First-principles data

In experiments on PbBPO5 (P3121), the volume is 11.55 Å³/atom (diffraction). r²SCANh gives stillwellite-type PbBPO5 an average volume per atom of 11.8 A^3/atom. r²SCAN+rVV10 predicts that SrThBr6 (Pmma, no. 51) has an average volume per atom of 29.8 A^3/atom. Measurements on MgGeO3 (C2/c) find a volume of 10.88 Å³/atom (293 K, diffraction). r2SCAN meta-GGA gives perovskite MgGeO3 (Pnma) an average volume per atom of 9.2 A^3/atom. r²SCAN+rVV10 predicts that ordered Mg0.25Hg0.25Cd0.5Te (I-42m, no. 121) has an average volume per atom of 34.3 A^3/atom. HSE06 hybrid DFT gives ordered Ba0.5Ca0.5Te2 (P4/nbm, no. 125) an average volume per atom of 35.0 A^3/atom. Experimentally, CdCN2 (R-3m) has a volume of 13.10 Å³/atom (diffraction). HSE06 hybrid DFT gives CdCN2 (R-3m, no. 166) an average volume per atom of 13.3 A^3/atom. Experiment gives Na2S (Fm-3m) a volume of 23.39 Å³/atom (diffraction). rev-vdW-DF2 predicts that Na2S (Pnma, no. 62) has an average volume per atom of 21.2 A^3/atom. r²SCAN+U gives MgAlCrO4 spinel (Imma, no. 74) an average volume per atom of 9.9 A^3/atom. r2SCAN meta-GGA gives TbPdSb2 (P4/nmm, no. 129) an average volume per atom of 23.6 A^3/atom. r²SCAN+rVV10 gives ordered Ba1.5Sr0.5CaWO6 (P1, no. 1) an average volume per atom of 14.4 A^3/atom. r2SCAN meta-GGA gives Ho3Cu4Sn4 (C2/m, no. 12) an average volume per atom of 20.2 A^3/atom. HSE06+D3 gives La3AlS6 (Cmc21, no. 36) an average volume per atom of 24.9 A^3/atom.